compound  symmetry  case  experiment  functional  result
yttrium gallium nitride YGaN$_2$  P$\bar{4}$m2  (001)-plane biaxial strain: -3%  -  PBEsol  elastic stiffness c13 126.0 GPa; elastic stiffness c33 227.2 GPa; elastic stiffness c44 5.68 GPa; E$_{strain}$ 12.44 meV per atom; half-trace of the in-plane stress tensor (compression negative) -4.685 GPa; polycrystalline Poisson's ratio ν (Hill average) 0.435
alpha-molybdenum diboride  -  with the lattice vectors of NbB$_2$  -  rev-vdW-DF2  elastic stiffness c13 181.5 GPa; elastic stiffness c33 318.1 GPa; elastic stiffness c44 112.7 GPa; polycrystalline Poisson's ratio ν (Hill average) 0.274; longitudinal wave speed c$_L$ in a polycrystal 7.688 km s⁻¹; v$_t$ (polycrystal) 4.290 km s⁻¹
anatase (titanium dioxide)  -  under 2.5 GPa  TiO2 (rutile, P42/mnm) at ambient pressure: Poisson's ratio = 0.278, longitudinal speed of sound = 9.262 km/s (single crystal, 298 K, Hill average from single-crystal constants, ultrasonic pulse), transverse speed of sound = 5.14 km/s (polycrystal)  PBEsol  elastic stiffness c13 154.4 GPa; elastic stiffness c33 194.3 GPa; elastic stiffness c44 43.97 GPa; polycrystalline Poisson's ratio ν (Hill average) 0.366; longitudinal wave speed c$_L$ in a polycrystal 8.340 km s⁻¹; v$_t$ (polycrystal) 3.833 km s⁻¹
GaInN2  I-42d  -  -  PBEsol  elastic stiffness c13 131.0 GPa; elastic stiffness c33 206.4 GPa; elastic stiffness c44 112.0 GPa; polycrystalline Poisson's ratio ν (Hill average) 0.295; calculated Vickers hardness (empirical relation) 11.39 GPa; longitudinal wave speed c$_L$ in a polycrystal 6.248 km s⁻¹
B$_2$NP  P$\bar{4}$m2  -  -  optB88-vdW  elastic stiffness c13 103.2 GPa; elastic stiffness c33 478.8 GPa; elastic stiffness c44 236.7 GPa; polycrystalline Poisson's ratio ν (Hill average) 0.134; calculated Vickers hardness (empirical relation) 31.41 GPa; longitudinal wave speed c$_L$ in a polycrystal 12.62 km s⁻¹
NaMoO2  R-3m  -  -  PBEsol  elastic stiffness c13 87.34 GPa; elastic stiffness c33 295.7 GPa; elastic stiffness c44 93.49 GPa; polycrystalline Poisson's ratio ν (Hill average) 0.254; longitudinal wave speed c$_L$ in a polycrystal 7.011 km s⁻¹; v$_t$ (polycrystal) 4.025 km s⁻¹
ordered AlP$_{0.5}$Sb$_{0.5}$  P$\bar{4}$m2  -  -  PBEsol  elastic stiffness c13 50.64 GPa; elastic stiffness c33 99.54 GPa; elastic stiffness c44 44.86 GPa; polycrystalline Poisson's ratio ν (Hill average) 0.275; calculated Vickers hardness (empirical relation) 5.384 GPa; longitudinal wave speed c$_L$ in a polycrystal 5.734 km s⁻¹
PtAu intermetallic  P4/mmm  -  -  PBE  elastic stiffness c13 172.8 GPa; elastic stiffness c33 221.3 GPa; elastic stiffness c44 43.87 GPa; polycrystalline Poisson's ratio ν (Hill average) 0.414; longitudinal wave speed c$_L$ in a polycrystal 3.515 km s⁻¹; v$_t$ (polycrystal) 1.343 km s⁻¹
IrCu intermetallic  P4/mmm  -  -  r2SCAN  elastic stiffness c13 220.1 GPa; elastic stiffness c33 257.8 GPa; elastic stiffness c44 114.5 GPa; polycrystalline Poisson's ratio ν (Hill average) 0.359; longitudinal wave speed c$_L$ in a polycrystal 4.675 km s⁻¹; v$_t$ (polycrystal) 2.193 km s⁻¹
hexagonal nickel selenide  P6$_3$/mmc  -  -  PBEsol  elastic stiffness c13 100.5 GPa; elastic stiffness c33 202.0 GPa; elastic stiffness c44 23.99 GPa; polycrystalline Poisson's ratio ν (Hill average) 0.396; longitudinal wave speed c$_L$ in a polycrystal 4.809 km s⁻¹; v$_t$ (polycrystal) 1.998 km s⁻¹
WTa$_2$Pt intermetallic  P4/mmm  -  -  PBEsol  elastic stiffness c13 236.4 GPa; elastic stiffness c33 333.8 GPa; elastic stiffness c44 112.0 GPa; direction-averaged Drude plasma frequency 5.068 eV; ab-plane unscreened plasma frequency 5.008 eV; unscreened plasma frequency along c 5.188 eV
B$_3$N$_2$As  I$\bar{4}$m2  -  -  PBEsol  elastic stiffness c13 134.4 GPa; elastic stiffness c33 520.5 GPa; elastic stiffness c44 250.2 GPa; polycrystalline Poisson's ratio ν (Hill average) 0.165; calculated Vickers hardness (empirical relation) 33.39 GPa; longitudinal wave speed c$_L$ in a polycrystal 10.93 km s⁻¹
breithauptite (nickel antimonide)  -  -  -  r2SCAN  elastic stiffness c13 80.87 GPa; elastic stiffness c33 196.6 GPa; elastic stiffness c44 68.35 GPa; direction-averaged Drude plasma frequency 6.417 eV; ab-plane unscreened plasma frequency 6.573 eV; unscreened plasma frequency along c 6.094 eV
L10 PtZn  P4/mmm  under 2.5 GPa  -  PBEsol  elastic stiffness c13 187.0 GPa; elastic stiffness c33 254.9 GPa; elastic stiffness c44 96.87 GPa; polycrystalline Poisson's ratio ν (Hill average) 0.340; longitudinal wave speed c$_L$ in a polycrystal 4.529 km s⁻¹; v$_t$ (polycrystal) 2.230 km s⁻¹
TiRhCoAl  P4mm  -  -  PBEsol  elastic stiffness c13 152.9 GPa; elastic stiffness c33 316.5 GPa; elastic stiffness c44 89.34 GPa; direction-averaged Drude plasma frequency 3.275 eV; ab-plane unscreened plasma frequency 3.690 eV; unscreened plasma frequency along c 2.224 eV
T2-MgAl$_2$C$_2$  P$\bar{3}$m1  -  -  PBEsol  elastic stiffness c13 48.40 GPa; elastic stiffness c33 228.3 GPa; elastic stiffness c44 89.35 GPa; polycrystalline Poisson's ratio ν (Hill average) 0.221; longitudinal wave speed c$_L$ in a polycrystal 9.424 km s⁻¹; v$_t$ (polycrystal) 5.642 km s⁻¹
ordered Zr$_{0.5}$Hf$_{0.5}$N  R$\bar{3}$m  -  -  PBEsol  elastic stiffness c13 195.2 GPa; elastic stiffness c33 436.6 GPa; elastic stiffness c44 210.3 GPa; polycrystalline Poisson's ratio ν (Hill average) 0.252; longitudinal wave speed c$_L$ in a polycrystal 6.840 km s⁻¹; v$_t$ (polycrystal) 3.941 km s⁻¹
hafnium molybdenum nitride HfMoN$_2$  P$\bar{6}$m2  -  -  PBEsol  elastic stiffness c13 227.2 GPa; elastic stiffness c33 487.0 GPa; elastic stiffness c44 121.0 GPa; direction-averaged Drude plasma frequency 3.996 eV; ab-plane unscreened plasma frequency 4.186 eV; unscreened plasma frequency along c 3.588 eV
2H-SnS2  P-3m1  +1% biaxial strain in the (0001) plane  unstrained SnS2 (2H (also labelled 1T), trigonal berndtite, P-3m1): C33 = 39 GPa (single crystal, 295 K, rho*v_L^2 from time-domain Brillouin scattering velocity)  PBE+D3(BJ)  elastic stiffness c13 14.75 GPa; elastic stiffness c33 30.26 GPa; elastic stiffness c44 12.39 GPa; E$_{strain}$ 1.833 meV per atom; polycrystalline Poisson's ratio ν (Hill average) 0.230
HfZrCO  P4/mmm  -  -  r2SCAN  elastic stiffness c13 92.46 GPa; elastic stiffness c33 559.7 GPa; elastic stiffness c44 107.4 GPa; polycrystalline Poisson's ratio ν (Hill average) 0.262; longitudinal wave speed c$_L$ in a polycrystal 6.444 km s⁻¹; v$_t$ (polycrystal) 3.662 km s⁻¹
IrCuAl$_2$ intermetallic  P4/mmm  -  -  PBEsol  elastic stiffness c13 152.6 GPa; elastic stiffness c33 219.6 GPa; elastic stiffness c44 118.8 GPa; polycrystalline Poisson's ratio ν (Hill average) 0.302; longitudinal wave speed c$_L$ in a polycrystal 5.455 km s⁻¹; v$_t$ (polycrystal) 2.906 km s⁻¹
Lu  P63/mmc  -  C13 = 28 GPa (hcp, single crystal, 300 K, adiabatic), C33 = 80.86 GPa (hcp, single crystal, 300 K, adiabatic), C44 = 26.79 GPa (single crystal, ultrasonic)  PBEsol  elastic stiffness c13 23.49 GPa; elastic stiffness c33 101.6 GPa; elastic stiffness c44 34.66 GPa; direction-averaged Drude plasma frequency 4.393 eV; ab-plane unscreened plasma frequency 3.721 eV; unscreened plasma frequency along c 5.495 eV
TiSi$_2$C$_3$  I$\bar{4}$m2  (001)-plane biaxial strain: +1%  -  PBEsol  elastic stiffness c13 135.6 GPa; elastic stiffness c33 304.4 GPa; elastic stiffness c44 74.54 GPa; E$_{strain}$ 2.215 meV per atom; half-trace of the in-plane stress tensor (compression negative) 3.249 GPa; polycrystalline Poisson's ratio ν (Hill average) 0.305
BPSe$_4$  I$\bar{4}$  -  -  PBEsol  elastic stiffness c13 28.43 GPa; elastic stiffness c33 51.18 GPa; elastic stiffness c44 33.73 GPa; polycrystalline Poisson's ratio ν (Hill average) 0.226; longitudinal wave speed c$_L$ in a polycrystal 3.593 km s⁻¹; v$_t$ (polycrystal) 2.139 km s⁻¹
Sc2InAlN4  R3m  -  -  PBEsol  elastic stiffness c13 99.20 GPa; elastic stiffness c33 439.2 GPa; elastic stiffness c44 120.8 GPa; polycrystalline Poisson's ratio ν (Hill average) 0.238; longitudinal wave speed c$_L$ in a polycrystal 8.429 km s⁻¹; v$_t$ (polycrystal) 4.943 km s⁻¹
BAlPSb  P3m1  -  -  PBEsol  elastic stiffness c13 33.87 GPa; elastic stiffness c33 224.1 GPa; elastic stiffness c44 41.01 GPa; polycrystalline Poisson's ratio ν (Hill average) 0.237; calculated Vickers hardness (empirical relation) 8.762 GPa; longitudinal wave speed c$_L$ in a polycrystal 6.416 km s⁻¹
tungsten molybdenum carbide WMoC  P3m1  -  -  PBEsol  elastic stiffness c13 234.0 GPa; elastic stiffness c33 538.1 GPa; elastic stiffness c44 159.8 GPa; direction-averaged Drude plasma frequency 6.756 eV; ab-plane unscreened plasma frequency 6.206 eV; unscreened plasma frequency along c 7.739 eV
PdAgSn$_2$ intermetallic  P$\bar{3}$m1  -  -  PBEsol  elastic stiffness c13 70.22 GPa; elastic stiffness c33 146.9 GPa; elastic stiffness c44 47.81 GPa; direction-averaged Drude plasma frequency 7.009 eV; ab-plane unscreened plasma frequency 7.511 eV; unscreened plasma frequency along c 5.878 eV
MoAl$_2$ intermetallic  P6/mmm  -  -  r²SCAN+SOC  elastic stiffness c13 76.12 GPa; elastic stiffness c33 392.4 GPa; elastic stiffness c44 66.05 GPa; polycrystalline Poisson's ratio ν (Hill average) 0.298; longitudinal wave speed c$_L$ in a polycrystal 6.968 km s⁻¹; v$_t$ (polycrystal) 3.735 km s⁻¹
nickeline (nickel arsenide)  -  -  -  PBEsol  elastic stiffness c13 113.2 GPa; elastic stiffness c33 242.3 GPa; elastic stiffness c44 65.07 GPa; polycrystalline Poisson's ratio ν (Hill average) 0.345; longitudinal wave speed c$_L$ in a polycrystal 5.318 km s⁻¹; v$_t$ (polycrystal) 2.589 km s⁻¹
tantalum tungsten carbide TaWC  P3m1  -  -  r2SCAN  elastic stiffness c13 193.8 GPa; elastic stiffness c33 551.8 GPa; elastic stiffness c44 161.2 GPa; direction-averaged Drude plasma frequency 5.836 eV; ab-plane unscreened plasma frequency 5.607 eV; unscreened plasma frequency along c 6.268 eV
TiNbSi  P3m1  -  -  r2SCAN  elastic stiffness c13 106.8 GPa; elastic stiffness c33 226.9 GPa; elastic stiffness c44 51.83 GPa; direction-averaged Drude plasma frequency 4.351 eV; ab-plane unscreened plasma frequency 4.674 eV; unscreened plasma frequency along c 3.619 eV